Formula, Symmetry, System, measured, Theory, Remark, Result
CrLaTeO6, P-31c, +2.25% [11-20] uniaxial strain, -, r2SCAN, -, "largest spin moment on one atom 2.832 μB; energy relative to the unstrained cell 3.429 meV/atom; uniaxial stress, positive in tension 3.843 GPa"
CaAg intermetallic, Cmcm, (001) in-plane biaxial strain of +0.5%, -, PBE+D3, -, calculated band gap 0.0 eV
Fe3CoPt3 intermetallic, Cm, -, -, LDA, doubtful: it includes the strain energy of another functional's geometry, formation energy -0.1 eV per atom
γ-Mg2GeO4, -, (110) in-plane biaxial strain of +2%, "Mg2GeO4 (spinel, Fd-3m): optical gap = 5.1 eV (film, spectroscopic ellipsometry)", LDA, -, calculated smallest direct gap 2.814 eV
Pb7S4Se3, R-3m, -2% [11-20] uniaxial strain, -, PBE, -, volume 28 Å³ per atom
PbAl2ZrO6 (lead aluminum zirconium oxide), I-42m, -, -, PBE, -, electron effective mass 0.99 electron masses
KBiO2, R-3m, at 2.5 GPa, KBiO2 (C2/c) at ambient pressure: volume = 18.92 Å³/atom (diffraction), PET-OMat-S (machine-learned potential), -, volume 17 Å³ per atom
NiAs-type NiSb, -, -, -, rSCAN, -, density of states within about 0.2 eV of the Fermi level 0.449 states/eV per atom; mean Fermi velocity 6.642 10⁵ m/s
HfNb2TiO8 (hafnium niobium titanium oxide), Pm, at 2 gigapascals, -, r2SCAN, -, longest distance from O to its first shell of neighbours 2.099 Å; change in volume -0.835 %
cassiterite (SnO2), -, -, -, PBEsol, -, lowest optical phonon at the zone centre (negative if imaginary) 102.8 cm⁻¹
CdZnS2, P-6m2, -, -, rVV10, doubtful: the gap is so narrow that the bands may be inverted, hole mass (harmonic mean over directions) 6.776 m_e
PbGe (lead germanide), F-43m, -, -, PW91, -, density of states within about 0.2 eV of the Fermi level 0.174 states/eV per atom; mean Fermi velocity 8.158 10⁵ m/s
TiVGe4 (titanium vanadium germanide), F222, -, -, r2SCAN, -, formation energy -0.2 eV per atom
Co2Pt5IrSi8, Cm, -, -, LDA, -, density of states within about 0.4 eV of the Fermi level 0.225 states/eV per atom
GaB5N4P2, P3m1, -, -, GFN1-xTB (tight binding), -, volume 11 Å³ per atom
MgZn3O4, Pm, +0.75% biaxial strain in the (010) plane, -, PBEsol+D3, -, electron effective mass 0.20 electron masses
WMoO6 (tungsten molybdenum oxide), P4cc, (001) in-plane biaxial strain of -1.6%, -, MACE-MPA-0 (machine-learned potential), -, volume 14 Å³ per atom
In3Se2S, -, nanosheet, -, optB86b-vdW, doubtful, ionization energy 6.2 eV
LuScO3 (lutetium scandium oxide), R3m, "under uniaxial strain of +3% in the [0001] direction, other dimensions fixed", -, PBEsol, -, calculated smallest direct gap 3.457 eV
GaAlInScO6, R3, (0001) in-plane biaxial strain of -1.5%, -, PET-OMat-S+D3(BJ) (machine-learned potential), -, "energy relative to the unstrained cell 6.155 meV/atom; mean in-plane stress, positive in tension -6.234 GPa"
Na2PtZn intermetallic, P4/mmm, -, -, SevenNet-l3i5 (machine-learned potential), -, elastic constant C11 37.20 GPa; elastic constant C12 47.95 GPa; elastic constant C13 25.35 GPa; elastic constant C33 134.4 GPa; elastic constant C44 12.16 GPa
WC-type MoN, -, (0001) in-plane biaxial strain of +0.8%, -, PET-MAD-S 1.6 (machine-learned potential), -, "energy relative to the unstrained cell 1.927 meV/atom; mean in-plane stress, positive in tension 3.812 GPa"
monoclinic Na2CO3, -, (001) in-plane biaxial strain of -0.75%, -, PBEsol, -, calculated band gap 4.0 eV
Mo4InSe8 (molybdenum indium selenide), F-43m, +3% [110] uniaxial strain, -, r2SCAN, "doubtful: the cells may differ in a second way, such as a distortion that only some of them made, so their differences needn't come from the stated change", calculated band gap 0.3 eV